DFT results

We ran MS2 on CaZnSn (P63mc) (at 1.5 GPa) and found that its volume is 23 Å³ per atom. When CaZnSn (P63mc) at ambient pressure is measured, the volume is 23.86 Å³/atom (diffraction).
When MgCd3SeTe3 (Pmm2) (+1% uniaxial strain along [010]) is calculated with r2SCAN meta-GGA, the volume is 33 Å³ per atom.